DFT results

| compound | space group | method | mean atomic volume [A^3/atom] | expt. |
|---|---|---|---|---|
| TiBeC | P4/nmm | PBE | 8.7 | - |
| Cs<sub>2</sub>Fe<sub>2</sub>OCl<sub>6</sub> | P-1 | r²SCAN+U+rVV10 | 30.8 | - |
| stannite CuZn<sub>2</sub>InSe<sub>4</sub> | - | r²SCAN+rVV10 | 23.3 | - |
| Nd<sub>2</sub>HgO<sub>4</sub> | C2/m | r²SCAN+rVV10 | 16.5 | - |
| Ba<sub>2</sub>ZnWO<sub>6</sub> | Fm-3m | r²SCAN | 13.4 | volume 13.37 Å³/atom (diffraction) |
| MnTa<sub>2</sub>O<sub>6</sub> | P-31m | r²SCAN+U | 12.1 | MnTa2O6 (Pbcn): volume 11.71 Å³/atom (diffraction) |
| Sr<sub>2</sub>ZnWO<sub>6</sub> | C2/m | HSE06 | 12.5 | Sr2ZnWO6 (Fm-3m): volume 12.59 Å³/atom (diffraction) |
| BaHgO<sub>2</sub> | R-3m | r²SCAN+rVV10 | 23.4 | BaHgO2 (P6322): volume 20.59 Å³/atom (diffraction) |
| LiEuBi | Pnma | r²SCAN+rVV10 | 27.1 | - |
| NbHfSr₂O₆ | P2₁/c, No. 14 | r²SCAN | 13.4 | - |
| Cs<sub>5</sub>Pt<sub>4</sub>Tl | I-4 | PBE | 41.1 | - |
| VTc<sub>2</sub>Si | Fm-3m | r²SCAN | 13.2 | - |
| Ba<sub>2</sub>BiCuO<sub>6</sub> | Fm-3m | r²SCAN | 13.9 | - |
| CuAl<sub>2</sub>Cl<sub>7</sub> | Cc | r²SCAN+rVV10 | 24.4 | - |
| GeSO<sub>4</sub> | Pnma | r²SCANh | 13.9 | - |
| NaFeF<sub>3</sub> | Pnma | r²SCAN+U | 12.1 | NaFeF3 (Cmcm): volume 11.95 Å³/atom (300 K, diffraction) |